Simulation summary

| Crystal | Space group | System | Functional | Remark | Volume [Å³ per atom] | measured |
|---|---|---|---|---|---|---|
| rock-salt ScN | Fm-3m | - | PBE+rVV10L | - | 11 | volume 11.39 Å³/atom (diffraction) |
| Ba2PbNb3O9 | P4/mmm | - | SevenNet-0 (machine-learned potential) | - | 14 | - |
| Bi3SbTe6 | R3m | - | GFN1-xTB (tight binding) | - | 30 | - |
| KYTi2O6 | Amm2 | - | DFT-PBEsol | - | 12 | - |
| WTi2VO8 | Pmmm | - | DFT-PBE | - | 11 | - |
| Sb2RuAlO6 | C2/m | at 3 GPa | PET-OMat-S (machine-learned potential) | - | 12 | - |
| SrAuSi3 | I4mm | +1.5% biaxial strain in the (001) plane | PET-OMAD-S (machine-learned potential) | - | 19 | - |
| W2MoGe3Si3 | I4mm | - | DFT-r2SCAN | - | 14 | - |
| W3MoTe8 | Pm | - | PBE+D3(BJ) | - | 25 | - |
| SrAl2HfO6 | P4/mmm | - | DFT-PBE | - | 10 | - |
| InGa3Al2N6 | Cm | under biaxial strain of -1.5% in the (001) plane | PET-OMat-S (machine-learned potential) | - | 12 | - |
| orthorhombic MgSiN2 | Pna21 | - | PBE+D3(BJ) | - | 11 | - |
| Hf2SSe3 | P-3m1 | - | PBE+D3(BJ) | - | 24 | - |
| titania-II | Pbcn | under biaxial strain of -1% in the (001) plane | PET-OMAD-S (machine-learned potential) | - | 10 | unstrained TiO2 (P42/mnm): volume 10.39 Å³/atom (300 K, diffraction) |
| RhAuPb4 | I422 | under biaxial strain of +1% in the (001) plane | DFT-PBE | - | 25 | - |
| Al2AsSb | R3m | +3% uniaxial strain along [11-20] | SevenNet-0 (machine-learned potential) | - | 27 | - |
| Ti3Mo | Fm-3m | - | DFT-r2SCAN | doubtful | 17 | - |
| MgHfSb2 | R-3m | - | PET-OMAD-S (machine-learned potential) | - | 25 | - |
| Ca3Ti2SnO9 | Cm | - | DFT-PBE | - | 13 | - |
| Ga2PN | P-4m2 | at 2 GPa | WC | - | 15 | - |
| LaCu2Si2 | I4/mmm | uniaxial strain ε = +3% along [110] | DFT-r2SCAN | - | 17 | - |
| HfSeTe | P3m1 | -3% uniaxial strain along [1-100] | PBE+D3(BJ) | - | 26 | - |
| LiRh | P-6m2 | under biaxial strain of -1% in the (0001) plane | DFT (LDA) | - | 12 | - |
| zirconium titanate | Cmmm | under biaxial strain of +1.2% in the (001) plane | DFT (LDA) | - | 11 | - |